First-principles data

r²SCAN predicts that the neutral Si vacancy (site 2 of 3) in SnGe8Si3 (Pmm2, orthorhombic) (24-atom cell) has a mean radial displacement of the defect's first coordination shell (positive outward) of -0.140 Å and a maximum displacement of a host atom from its unrelaxed position of 1.092 Å.
PET-MAD-S 1.6 (machine-learned potential) predicts that CaLa2Ru (C2/m) (remark: without LO-TO splitting) has a highest phonon wavenumber at q = 0 (without LO–TO splitting) of 179 cm⁻¹.
HSE gives K3H2Cl (P-3m1, trigonal) an average volume per atom of 26.1 A^3/atom.
PBEsol+DMFT predicts that O substituting for N in SrNiSiN (P4/nmm) (1 in 8) has a max. long-lived d moment (PM state) of 0.022 μ_B and a max. instantaneous d moment of 0.714 μ_B.
HSE gives PtAgCu5Al (11-20) (R3m, rhombohedral) (8.3 Å film) (remark: doubtful: it includes the strain energy of another functional's geometry) a surface energy of 1.29 J/m^2.
HSE gives Ca2RuH6 (111) (Fm-3m, cubic) (4.1 Å film) a distance between the top and bottom atomic planes of the slab of 2.008 Å and a shortest interatomic distance of 1.715 Å.
r2SCAN+D3(BJ) predicts that Ba2LaRhO6 (110) (Fm-3m, cubic) (6.0 Å film) has a largest local magnetic moment (spin contribution) of 0.888 μ_B.
r²SCAN gives HfTiMnRh (110) (P4mm, tetragonal) (6.5 Å film) (remark: doubtful) a surface energy of 2.04 J/m^2.
rVV10 predicts that a sheet of PtOF2 (Pca21) (2 layers) has an ionization potential (IP) of 9.17 eV.
HSE gives the (110) surface of Y4AgZn (P4/mmm) (10.0 Å film) a calculated energy gap of 0.00 eV.
LDA gives Ti replacing Nb in PdNb2S6 (C2/m, monoclinic) (1 in 6) a DOS within ~0.4 eV of EF of 0.221 states/eV per atom.
r²SCAN gives the (0001) surface of TiMo4 (R-3m) (18.1 Å film) an electron work function of 3.95 eV.
HSE03 predicts that Mg2Pt5As2 (P4/mmm, tetragonal) has a calculated energy gap of 0.00 eV.
HSE gives a neutral Pd vacancy (11-fold site) in Pd6Sb2P (P31m) (27-atom cell) a DOS within ~0.4 eV of EF of 0.398 states/eV per atom.
BEEF-vdW gives Sc5Pd4Zn (P4/mmm, tetragonal) a calculated energy gap of 0.00 eV.
N12 predicts that GaAl2AsSb2 (Cm, monoclinic) has a longitudinal wave velocity of the polycrystalline aggregate of 4.780 km/s, a polycrystalline transverse sound velocity of 2.753 km/s and a θD^el of 305.7 K.
GGA-PBEsol predicts that the (100) surface of In4AlP4As (I-4m2) (6.2 Å film) has a surface energy of 0.76 J/m^2.
r²SCAN predicts that SrPtTeO6 (P312) has a formation energy of -1.57 eV atom⁻¹.
BEEF-vdW gives the neutral In vacancy in Y10In3Te3 (P-62m, hexagonal) (32-atom cell) a DOS within ~0.4 eV of EF of 0.919 states/eV per atom.
HSE gives the (11-20) surface of Ba2CaAu (R3m) (6.7 Å film) (remark: doubtful: it includes the strain energy of another functional's geometry) a surface energy of 0.40 J/m^2.
r²SCAN predicts that the neutral C vacancy in CaPt2B2C (I4/mmm, tetragonal) (30-atom cell) has a mean radial displacement of the defect's first coordination shell (positive outward) of 0.262 Å and a maximum displacement of a host atom from its unrelaxed position of 0.262 Å.
r2SCAN+SOC predicts that Ga replacing Al in Mg4Pt5Al (P4/mmm, tetragonal) (1 in 4) has a DOS within ~0.4 eV of EF of 0.240 states/eV per atom.
r²SCAN predicts that Bi substituting for Mg in Rb3MgH5 (I4/mcm) (1 in 4) has an energy of substitution of 2.94 eV.
r²SCAN predicts that TiNi3Zn2 (110) (P4/mmm, tetragonal) (5.8 Å film) has a calculated energy gap of 0.00 eV.
PBEsol+D3(BJ) gives Ga2PSb (010) (Cm, monoclinic) (10.2 Å film) a calculated minimum vertical band gap of 0.867 eV.
TM predicts that the (110) surface of Pd5Ag3 (Fmmm) (11.4 Å film) (remark: doubtful: it includes the strain energy of another functional's geometry) has a surface energy of 1.60 J/m^2.
WC predicts that ScCoRhSn (Pmmm, orthorhombic) has a net magnetization of 0.19 μ_B/atom.
r²SCAN predicts that a neutral Cd antisite on the P site in CsRbCd2P2 (P-3m1, trigonal) (24-atom cell) has a mean radial displacement of the defect's first coordination shell (positive outward) of 0.157 Å and a maximum displacement of a host atom from its unrelaxed position of 0.157 Å.
BLYP predicts that Cu replacing Zn (site 4 of 5) in Mg3Zn5S5Se3 (Pm, monoclinic) (1 in 10) (remark: doubtful: it includes the strain energy of another functional's geometry) has an energy of substitution of 1.76 eV.
r²SCAN predicts that ScTiSnN (P-3m1) has a cell parameter a of 3.225 Å and a unit-cell edge length c of 13.91 Å.
Measurements on Mn5Ge3 (hexagonal Mn5Si3 (D8_8) type, P63/mcm) find a magnetic anisotropy constant of 0.42 MJ/m³ (77 K, c-axis easy, torque). Measurements on Mn5Ge3 (hexagonal Mn5Si3-type (D8_8), P63/mcm) find an ordered moment of 2.35 μB (powder, for Mn, 50 K, vibrating sample magnetometry). rVV10 gives Mn5Ge3 (Im-3m, cubic) a DOS within ~0.4 eV of EF of 0.926 states/eV per atom, a degree of spin polarisation around EF of -36.73 %, a largest local magnetic moment (spin contribution) of 2.058 μ_B, a MAE (positive for easy axis) of 0.000 meV/atom, a MAE density (easy axis if positive) of 0.000 MJ/m³ and an orbital moment of the most magnetic element of 0.025 μ_B.
r²SCAN gives a neutral C vacancy (site 2 of 2) in Ti6TaAlC4 (P-6m2) (48-atom cell) a DOS within ~0.4 eV of EF of 0.489 states/eV per atom.